Computed values

At the LDA level, L12 CdPt<sub>3</sub> (remark: without LO-TO splitting) shows a highest Γ-point phonon frequency of 199 1/cm.
According to r²SCAN, YAgSSe in Cmm2 (+0.75% uniaxial strain along [010]) has a largest Ag–ligand distance in the first coordination shell of 2.688 Å and a ⟨ε<sub>⊥</sub>⟩ of -0.223 %.
According to HSE06, PtMo<sub>3</sub>Nb<sub>4</sub> in Pmmm (+1.5% biaxial strain in the (001) plane) has a V/N of 16.7 Å3/atom.
According to BEEF-vdW, NiIr<sub>5</sub> in P4/mmm (-2% biaxial strain in the (110) plane) has a computed band gap of 0.00 eV.
At the r²SCAN level, AlInN<sub>2</sub> in P3m1 (at 5 GPa) shows an a of 3.275 Å, a cell length c of 5.415 Å, a ρ<sub>calc</sub> of 5.606 g/cc, an average nearest-neighbor distance of 1.934 Å, a shortest Al–neighbor distance in the first coordination shell of 1.844 Å and a largest Al–ligand distance in the first coordination shell of 1.966 Å.
According to PBE0, Ga<sub>3</sub>In<sub>4</sub>P<sub>3</sub>As<sub>4</sub> in R3m (+3% uniaxial strain along [0001], other dimensions held) has a computed band gap of 1.03 eV.
According to PBEsol, Y4Cu4O4SSe3 in P4mm (remark: without LO-TO splitting) has a highest Γ-point phonon frequency of 596 1/cm.
According to HISS, Cd<sub>2</sub>Pt in Fm-3m (remark: doubtful) has a mean density of states in a window of roughly ±0.4 eV centred on E<sub>F</sub> of 0.291 states/eV per atom.
At the optB88-vdW level, YAuIn5 in P4/mmm shows a mean density of states in a window of roughly ±0.2 eV centred on E<sub>F</sub> of 0.460 states/eV per atom.
At the LDA level, PtAgCu in I4mm (remark: doubtful: it includes the strain energy of another functional's geometry) shows a formation enthalpy of -0.01 eV atom⁻¹.
According to rVV10, WTiMo2Te8 in Pmm2 has a formation enthalpy of -0.19 eV atom⁻¹.
According to r²SCAN, Pb<sub>5</sub>S<sub>4</sub>Se in C2/m (on the lattice of Ca5S4Se) has an average nearest-neighbor distance of 2.855 Å and an average nearest-neighbor distance at the 6-coordinate Pb site of 2.873 Å.
At the PET-OMat-S (machine-learned potential) level, Ir<sub>6</sub>TiHfSc<sub>4</sub> in C2/m (+1% biaxial strain in the (100) plane, other dimensions held) shows a strain energy per atom of 4.051 meV per atom and a mean in-plane stress σ<sub>∥</sub> (positive = tensile) of 3.778 GPa.
At the LDA level, BaTa2O6 in P-31m (remark: without LO-TO splitting) shows a highest Γ-point phonon frequency of 776 1/cm.
According to r²SCAN, Hf6Mo2WPd3 in Cmmm has a mean density of states in a window of roughly ±0.4 eV centred on E<sub>F</sub> of 0.649 states/eV per atom, an ω<sub>max</sub>(Γ) of the simulation cell of 207.9 1/cm and an energy relative to the composition-weighted average of Hf<sub>2</sub>MoPd and Hf<sub>2</sub>WPd in their P4/mmm forms of 0.486 meV per atom.
Measurements on SrWO4 (I41/a) find a bulk modulus of 63 GPa (scheelite, powder, ADXRD in diamond-anvil cell). At the r²SCAN level, scheelite-type strontium tungstate shows a bulk modulus K of 74 GPa.
According to r²SCAN, LaZn4In in Cmmm has a V/N of 19.4 Å3/atom.
According to PBEsol, cubic dizirconium carbide has a dimensionless electron–phonon coupling λ<sub>el</sub>-ph of 0.140 and an electronic MFP λ<sub>e</sub> (T = 300 K) of 16.33 nm.
At the revPBE0 level, BeKAs in P-6m2 shows a computed band gap of 2.49 eV.
According to HSE06, HfCa<sub>5</sub>BaO<sub>8</sub> in Immm has a formation enthalpy of -3.04 eV atom⁻¹.
At the r2SCAN+D3(BJ)-ATM level, RbGeSbBr<sub>6</sub> in P312 shows an effective mass of electrons of 0.68 m0.
At the vdW-DF3-opt1 level, NbTaHf<sub>2</sub>C<sub>4</sub> in Pmm2 shows a mean density of states in a window of roughly ±0.2 eV centred on E<sub>F</sub> of 0.292 states/eV per atom.
At the r2SCAN+D3(BJ)-ATM level, Ca<sub>4</sub>Sr<sub>2</sub>GeO<sub>8</sub> in I4/mmm (remark: doubtful: it includes the strain energy of another functional's geometry) shows a formation enthalpy of -2.89 eV atom⁻¹.
At the PBEsol level, Zn<sub>3</sub>Ni<sub>2</sub>Ti<sub>3</sub> in P-62m shows a second-order elastic constant C<sub>33</sub> of 181.3 GPa, a second-order elastic constant C<sub>44</sub> of 63.28 GPa, a ν<sub>H</sub> of 0.320, an aggregate compressional wave velocity V<sub>P</sub> of 5.620 km/s, a shear sound speed (polycrystalline) of 2.890 km/s and a Debye temperature from elastic constants of 399.8 K.